Simulation summary

Cu3MnO4 (Pnnm) | r²SCAN | volume 11 Å³ per atom
As1 Ba2 Cl1 (Pnma, No. 62) | r²SCAN | volume 37 Å³ per atom
NiPdF4 (P21/c) | r²SCAN | volume 12 Å³ per atom
Li2Co3O6 (C2/m) | r²SCAN | volume 9 Å³ per atom
Gd4 Mg2 Pd3 (Cmmm, No. 65) | r²SCAN | volume 25 Å³ per atom
MoGa2 (Fddd) | r²SCAN | volume 15 Å³ per atom
Ca1 Fe1 Mo2 O8 (P2, No. 3) | r2SCAN+U | volume 12 Å³ per atom
Sr3Cr2W2O12 (Pn-3m) | r2SCAN+U | volume 12 Å³ per atom
Ag2 I4 Zn1 (I-42m, No. 121) | HSEsol | volume 36 Å³ per atom
pyrite-type PdSb2 | r²SCAN | volume 23 Å³ per atom [measured: volume = 22.45 Å³/atom (diffraction)]
F4 O3 S2 (P1, No. 1) | r2SCAN+D3 | volume 14 Å³ per atom
Co1 Cs1 O6 Pb2 (P-31m, No. 162) | r2SCAN+rVV10 | volume 19 Å³ per atom
Br5 Cl3 Fr4 Pd2 (Pmm2, No. 25) | r2SCAN+rVV10 | volume 41 Å³ per atom
Fe1 Mn3 Se5 (P1, No. 1) | r²SCAN | volume 25 Å³ per atom
MnFeRu6 (Cmcm) | GGA-PBEsol | volume 13 Å³ per atom
C4 Nb1 V4 (I4/m, No. 87) | r²SCAN | volume 10 Å³ per atom